crystal & symmetry & case & functional & calculated energy band gap [eV] & expt. \\
\hline
NaAlSe2 & C2 & - & HSE06 & 3.7 & - \\
Al4TiO8 & C2/m & - & HSE06 & 4.2 & - \\
silver aluminum diselenide (AgAlSe2) & P3m1 & - & HSE03 & 1.7 & AgAlSe2 (I-42d): band gap = 2.7 eV (powder, diffuse reflectance) \\
TiSn3Se8 & P2/m & uniaxial [100] strain of +3.6% & r²SCAN+D3(BJ) & 0.0 & - \\
CdO & Fm-3m & - & HSE06 & 0.9 & optical gap = 2.2 eV \\
K2CaCl4 & C2/m & ε_biax = +2% in the (010) plane, all other strains zero & PBEsol & 5.0 & - \\
Ga2Te5 & I4/m & +2.4% shear strain between [001] and [110] & LDA+SOC & 0.8 & Ga2Te5 (I4/m): smallest direct gap = 1.36 eV (film, optical absorption corrected for scattering) \\
TlCu2InCl6 & R-3 & - & PBEsol & 1.2 & - \\
Sn2OFBr & Cmme & - & HSE06 & 2.4 & - \\
YPtAl & P-62m & - & PBEsol & 0.0 & - \\
MgPb3SeTe3 & R3m & - & HSE06 & 1.1 & - \\
ordered ZnS0.8Se0.2 & R3m & - & PBEsol+U & 1.9 & - \\